Computed values

At the HSE06 level, the (001) surface of MnPt2Zn8 in Immm (10.5 Å film) (remark: not the ground state) shows a magnetic moment of 0.33 μB/atom.
According to mBEEF, ZrNbCo<sub>4</sub> in F-43m (remark: doubtful) has a magnetic moment of 0.81 μB/atom.
At the AM05 level, ZrVN2 in P4/mmm shows a magnetic moment of 0.29 μB/atom.
At the GAM level, CeSeCl in P4/nmm shows a magnetic moment of 0.33 μB/atom.
According to PBEsol, a (100) slab of UPb<sub>2</sub> in Cmmm (d<sub>slab</sub> = 9.0 Å) has a magnetic moment of 0.41 μB/atom.
At the LDA+SOC level, a (100) slab of UPS in P4/nmm (d<sub>slab</sub> = 7.4 Å) shows a magnetic moment of 0.39 μB/atom.
According to r2SCAN, KAgReBr<sub>3</sub>Cl<sub>3</sub> in P1 has a magnetic moment of 0.33 μB/atom.
According to PBEsol, Hg2CuTi-type Mn<sub>2</sub>CoGe (remark: doubtful) has a magnetic moment of 0.75 μB/atom. In the lab, Mn2CoGe (F-43m) shows a saturation moment per atom of 0.7475 μB (polycrystal, 5 K, SQUID).
According to PBEsol, Nb<sub>4</sub>VSn<sub>2</sub> in R-3m has a magnetic moment of 0.12 μB/atom.
According to PBEsol, a (110) slab of TiHg in P4/mmm (d<sub>slab</sub> = 12.7 Å) (remark: doubtful) has a magnetic moment of 0.13 μB/atom.
According to rSCAN, BaSrCrNbO<sub>6</sub> in F-43m (remark: not the ground state) has a magnetic moment of 0.30 μB/atom.
According to r2SCAN, the (10-11) surface of FeNi6 in R-3 (12.3 Å film) has a magnetic moment of 1.06 μB/atom.
At the r2SCAN+rVV10 level, Sc<sub>5</sub>CoAg<sub>4</sub> in P4/mmm shows a magnetic moment of 0.06 μB/atom.
At the r2SCAN level, a (100) slab of Rh<sub>4</sub>CoNi<sub>5</sub> in C2/m (d<sub>slab</sub> = 19.1 Å) shows a magnetic moment of 1.05 μB/atom.
At the PBEsol level, the (001) surface of MnAsSe in P21/c (5.3 Å film) shows a magnetic moment of 0.55 μB/atom.
At the r2SCAN level, a (11-20) slab of LiUO<sub>3</sub> in R3c (d<sub>slab</sub> = 8.1 Å) shows a magnetic moment of 0.20 μB/atom.
At the LDA level, VPt<sub>7</sub> in I4/mmm shows a magnetic moment of 0.07 μB/atom.
According to r2SCAN+D3(BJ), Cu<sub>2</sub>MoCl<sub>6</sub> in R3 has a magnetic moment of 0.22 μB/atom.
According to MS-B86bl, the (10-11) surface of UHg2 in P6/mmm (9.8 Å film) has a magnetic moment of 0.65 μB/atom.
At the PBEsol level, Y<sub>2</sub>Mn<sub>3</sub>FeGe<sub>4</sub> in C222 shows a magnetic moment of 0.74 μB/atom.
At the PBEsol level, Co2PtNi6 in C2/m shows a magnetic moment of 0.85 μB/atom.
At the r2SCAN level, a (100) slab of FePd<sub>3</sub> in I4/mmm (d<sub>slab</sub> = 5.8 Å) shows a magnetic moment of 1.14 μB/atom.
According to r2SCAN, a (100) slab of CoPtCu<sub>2</sub> in I-4m2 (d<sub>slab</sub> = 5.5 Å) has a magnetic moment of 0.58 μB/atom.
At the r2SCAN level, a sheet of VSe2 in P63/mmc (1 layer) shows a magnetic moment of 0.36 μB/atom.